Computed values

We ran r2SCAN+rVV10 on GaBNP (space group P-6m2) (biaxially strained by +1% in the (0001) plane) and found that its effective mass of electrons is 0.26 mₑ.

As measured, Rb3BiCl6 (phase not stated) has a density of 3.24 g/cm³ (298 K, pycnometry). We ran r2SCAN on Rb3BiCl6 (space group Fm-3m) and found that its density is 2.953 g/cm³, its ⟨dNN⟩ is 3.007 Å, its a is 11.51 Å and its average first-shell bond length around the Rb site is 3.871 Å.

As measured, Li2MgMn3O8 (P4332) has a net moment of 0.643 μB/atom (roughly, at 1.8 K, by magnetisation measurements, on a polycrystal). When Li2MgMn3O8 (space group R-3m) (biaxially strained by -1.6% in the (0001) plane) is calculated with PBE, the net magnetic moment μ is 0.64 μB/atom.

We ran PBE on PdNi2 (space group Immm) (+0.75% [001] uniaxial strain) and found that its density of states within about 0.2 eV of the Fermi energy is 1.695 states/eV per atom, its average Fermi velocity is 2.321 10⁵ m/s, its spin polarization around the Fermi energy is -82.47 %, its largest on-site spin moment is 0.807 Bohr magnetons and its strain energy is 0.283 meV atom⁻¹.

When BaHfIr6Si4 (space group P6/mmm) is calculated with PBEsol, the density of states within about 0.4 eV of the Fermi energy is 0.356 states/eV per atom.

When Cs2PbSnBr6 (space group P4/mmm) (biaxially strained by +2.4% in the (110) plane) is calculated with PET-OMat-S (machine-learned potential), the volume per atom is 43.3 A^3/atom.

Experimentally, HfC (Fm-3m) has a formation enthalpy of -52.3 kcal/mol (298 K). When rock-salt HfC is calculated with r2SCAN, the E_form is -1.18 eV per atom.

We ran rev-vdW-DF2 on HfTaC2 (space group P2/m) (P2/m order) (remark: doubtful: it includes the strain energy of another functional's geometry) and found that its total energy with respect to the Pm-ordered phase is -2.625 meV atom⁻¹.